First-principles data

r²SCAN gives MgSO4 (anhydrous magnesium sulfate) (R-3c, rhombohedral) an average volume per atom of 12.1 A^3/atom. Measurements on MgSO4 (Pnma) find a volume of 11.35 Å³/atom (293 K, diffraction).

HSE06+D3 predicts that In3AsSe6 (P-1, triclinic) has an average volume per atom of 24.5 A^3/atom.